Q: What does PET-MAD-S 1.6 (machine-learned potential) give for PbBiScTe4 in I-4m2 (remark: without LO-TO splitting)?
A: The highest-frequency Γ mode without LO–TO splitting is 230 1/cm.

Task: estimate the SevenNet-0 (machine-learned potential) result for alpha-LiAlO2 ((0001) plane strained biaxially by +2%) (remark: without LO-TO splitting).
Answer: highest-frequency Γ mode without LO–TO splitting 642 1/cm

Q: What does PET-OMat-S (machine-learned potential) give for Sn2CdZnO4 in Cm (remark: without LO-TO splitting)?
A: The highest-frequency Γ mode without LO–TO splitting is 605 1/cm.

Q: What does PBEsol give for CuInO2 in P6_3/mmc (using the CuGaO2 cell parameters) (remark: without LO-TO splitting)?
A: The highest-frequency Γ mode without LO–TO splitting is 921 1/cm.
Experiment gives unstrained CuInO2 (3-layer polytype, R-3m) a highest zone-centre phonon of 678 cm⁻¹ (powder, Raman).

Task: estimate the Tersoff (force field) result for SiGe in P-3m1 (remark: without LO-TO splitting).
Answer: highest-frequency Γ mode without LO–TO splitting 506 1/cm
In the lab, Si0.5Ge0.5 (diamond-type random alloy, Fd-3m) shows a highest zone-centre phonon of 490 cm⁻¹ (film, 300 K, Raman scattering).

Q: What does PBEsol give for InScO3 in P6_3/mmc (using the InGaO3 cell parameters) (remark: without LO-TO splitting)?
A: The highest-frequency Γ mode without LO–TO splitting is 738 1/cm.

Q: What does non-SCC DFTB (tight binding) give for alpha-quartz SiO2 in P3_221 (uniaxial strain ∥ [1-100]: +3%) (remark: without LO-TO splitting)?
A: The highest-frequency Γ mode without LO–TO splitting is 1191 1/cm.
As measured, unstrained SiO2 (P3221) has a highest zone-centre phonon of 1157 cm⁻¹ (1.5 K, infrared reflectivity fit).

Q: What does PBEsol give for GeSiO4 in Cmmm (using the SnSiO4 cell parameters) (remark: without LO-TO splitting)?
A: The highest-frequency Γ mode without LO–TO splitting is 710 1/cm.

Q: What does PBE give for hcp Al in P6_3/mmc (remark: without LO-TO splitting)?
A: The highest-frequency Γ mode without LO–TO splitting is 310 1/cm.

Q: What does MACE-MPA-0 (machine-learned potential) give for Ag3Mo in Fm-3m (remark: not the ground state; without LO-TO splitting)?
A: The highest-frequency Γ mode without LO–TO splitting is 153 1/cm.

Task: estimate the PBEsol result for CdZnSe2 in P3m1 (remark: without LO-TO splitting).
Answer: highest-frequency Γ mode without LO–TO splitting 209 1/cm

Q: What does PBEsol give for Zr2CN in P4/mmm (+3% [001] uniaxial strain, lateral dimensions fixed) (remark: without LO-TO splitting)?
A: The highest-frequency Γ mode without LO–TO splitting is 518 1/cm.

Q: What does MACE-MPA-0 (machine-learned potential) give for Hf4VCr2N7 in C2/m (remark: without LO-TO splitting)?
A: The highest-frequency Γ mode without LO–TO splitting is 535 1/cm.

Task: estimate the WC result for Li2NbSe2 in P-4m2 (using the Li2CrSe2 cell parameters) (remark: without LO-TO splitting).
Answer: highest-frequency Γ mode without LO–TO splitting 403 1/cm

Task: estimate the PBE result for SrTiO3 in Imma (-2.4% biaxial strain in the (001) plane) (remark: without LO-TO splitting).
Answer: highest-frequency Γ mode without LO–TO splitting 822 1/cm
Experimentally, unstrained SrTiO3 (cubic perovskite, Pm-3m) has a highest zone-centre phonon of 546.1 cm⁻¹ (single crystal, 300 K, FTIR reflectivity).

Q: What does SevenNet-l3i5 (machine-learned potential) give for Rb6ClBr5 in C2/m (remark: without LO-TO splitting)?
A: The highest-frequency Γ mode without LO–TO splitting is 101 1/cm.

Task: estimate the LDA result for Li3SbO4 in P-43m (remark: without LO-TO splitting).
Answer: highest-frequency Γ mode without LO–TO splitting 759 1/cm

Task: estimate the PBEsol result for Cs2SnI6 in Fm-3m (-2% uniaxial strain along [001]) (remark: without LO-TO splitting).
Answer: highest-frequency Γ mode without LO–TO splitting 159 1/cm

Q: What does PBEsol give for Ga3AlAs4 in Cm ((001) plane strained biaxially by +1%) (remark: without LO-TO splitting)?
A: The highest-frequency Γ mode without LO–TO splitting is 350 1/cm.

Task: estimate the LDA result for Ti2Ag in I4/mmm (-1.5% uniaxial strain along [110]) (remark: without LO-TO splitting).
Answer: highest-frequency Γ mode without LO–TO splitting 300 1/cm

Task: estimate the PBEsol+D3(BJ) result for RbO4Cl in F-43m (on the lattice of CsO4Cl) (remark: without LO-TO splitting).
Answer: highest-frequency Γ mode without LO–TO splitting 1031 1/cm

Task: estimate the rigid-ion Morse (force field) result for t-ZrO2 (uniaxial strain ∥ [001]: +1.2%) (remark: doubtful: this method may have relaxed the cell to another structure than the given one; without LO-TO splitting).
Answer: highest-frequency Γ mode without LO–TO splitting 717 1/cm
Measurements on unstrained ZrO2 (tetragonal, P42/nmc) find a highest zone-centre phonon of 648 cm⁻¹ (powder, Raman spectroscopy).

Task: estimate the EAM (force field) result for PtCuAl in P3m1 (remark: doubtful: it relaxed to a cell whose proportions differ from the given one's by over 8%; without LO-TO splitting).
Answer: highest-frequency Γ mode without LO–TO splitting 281 1/cm

Task: estimate the PBEsol result for HfW in Cmmm (remark: without LO-TO splitting).
Answer: highest-frequency Γ mode without LO–TO splitting 156 1/cm

Q: What does PBE give for an ultrathin sheet of Sb2SeTe2 (ε_biax = +1% in plane) (remark: without LO-TO splitting)?
A: The highest-frequency Γ mode without LO–TO splitting is 174 1/cm.

Q: What does PBEsol give for wurtzite GeC in P63mc (remark: without LO-TO splitting)?
A: The highest-frequency Γ mode without LO–TO splitting is 754 1/cm.

Task: estimate the PET-OMAD-S (machine-learned potential) result for zinc blende InP (remark: without LO-TO splitting).
Answer: highest-frequency Γ mode without LO–TO splitting 295 1/cm
In experiments on InP (F-43m), the highest zone-centre phonon is 308.2 cm⁻¹ (zincblende, 4.2 K, quoted from earlier work).

Q: What does MACE-MPA-0 (machine-learned potential) give for fluorite TiO2 (remark: without LO-TO splitting)?
A: The highest-frequency Γ mode without LO–TO splitting is 551 1/cm.
As measured, TiO2 (P42/mnm) has a highest zone-centre phonon of 828 cm⁻¹ (300 K, polarised Raman).

Task: estimate the PBEsol result for GeSi3 in R3m (at 2 GPa) (remark: without LO-TO splitting).
Answer: highest-frequency Γ mode without LO–TO splitting 503 1/cm
In experiments on Si0.75Ge0.25 (diamond-type random alloy, Fd-3m), the highest zone-centre phonon is 502 cm⁻¹ (film, 300 K, Raman scattering).

Q: What does LDA give for B2NSb in P-6m2 (remark: without LO-TO splitting)?
A: The highest-frequency Γ mode without LO–TO splitting is 1074 1/cm.

Q: What does MACE-MPA-0 (machine-learned potential) give for In4BP4As in Imm2 (remark: without LO-TO splitting)?
A: The highest-frequency Γ mode without LO–TO splitting is 424 1/cm.

Task: estimate the PBE result for In2GaAs3 in I-4m2 (-2.4% biaxial strain in the (001) plane) (remark: without LO-TO splitting).
Answer: highest-frequency Γ mode without LO–TO splitting 245 1/cm